trigonal PdNiMnSe6 (P312, no. 149)
functional: PBEsol
remark: not the ground state
calculated band gap Eg: 0.00 eV

AcZn2PN4 (I-42m), +2.25% biaxial strain in the (100) plane, other dimensions held
functional: HSE06
calculated band gap Eg: 2.43 eV

rhombohedral AlGa3Zn2O8 (R-3m, no. 166), biaxial ε∥ = -3%, (0001) plane
functional: HSE06
calculated band gap Eg: 4.92 eV

orthorhombic TiWSi (Pmmn, no. 59)
functional: PBEsol+DMFT
calculated band gap Eg: 0.00 eV

tetragonal SnInCuTe4 (I-4, no. 82)
functional: HLE17
calculated band gap Eg: 0.78 eV

orthorhombic SnWO4
functional: HSE06
remark: doubtful: two programs disagree under PBEsol
calculated band gap Eg: 2.38 eV
lab value: band gap = 1.7 eV (α, orthorhombic)

tetragonal AlFe2Ge (P4/mmm, no. 123)
functional: PBEsol+DMFT
calculated band gap Eg: 0.00 eV

NaInGa2S4 (I4/m)
functional: MS1
calculated band gap Eg: 1.56 eV

monoclinic Au2NaCs3AsP (Pm, no. 6)
functional: PBEsol
remark: doubtful: it relaxed to a cell whose proportions differ from the given one's by over 8%
calculated band gap Eg: 0.33 eV

Hg2Zn3Se2Te3 (R3m), on the lattice of Cd2Zn3Se2Te3
functional: HSE06
calculated band gap Eg: 0.28 eV

AuAg2Zn (I4/mmm), on the lattice of AuCu2Zn
functional: HSE06
calculated band gap Eg: 0.00 eV

alpha-germanium telluride, [0001], [1-100] shear strain component = +2.25%
functional: AM05
calculated band gap Eg: 0.39 eV
lab value: unstrained GeTe (distorted rock salt, R3m): band gap = 0.6 eV

orthorhombic MoLaN3 (Ama2, no. 40)
functional: M06-2X
calculated band gap Eg: 4.66 eV

hexagonal Ga2Ag3Sr (P6/mmm, no. 191)
functional: LDA
calculated band gap Eg: 0.00 eV

monoclinic AgNCO (P2_1/m, no. 11)
functional: r2SCANh
calculated band gap Eg: 4.16 eV

tetragonal MgPb3Se4 (P4/mmm, no. 123)
functional: HISS
calculated band gap Eg: 0.80 eV

hexagonal pentacopper silicide (Cu5Si) (P-62m, no. 189), [11-20] axis strained uniaxially by -2%
functional: HISS
calculated band gap Eg: 0.00 eV

NbPt2Ni (I-4m2)
functional: N12
calculated band gap Eg: 0.00 eV

trigonal Mo4HfTa (P-3m1, no. 164)
functional: HSE06
calculated band gap Eg: 0.00 eV

hexagonal SnTi4N2O (P-6m2, no. 187)
functional: HSE06
calculated band gap Eg: 0.00 eV

Ca4MgTe5 (Immm), +1% biaxial strain in the (001) plane
functional: HISS
calculated band gap Eg: 2.76 eV

monoclinic GaBiS3 (P2_1/m, no. 11)
functional: HSE06
calculated band gap Eg: 2.15 eV

MgSc4Zr (P4/mmm)
functional: LDA
calculated band gap Eg: 0.00 eV

tetragonal TlMgRbF4 (I4mm, no. 107)
functional: r2SCAN+D4
calculated band gap Eg: 4.64 eV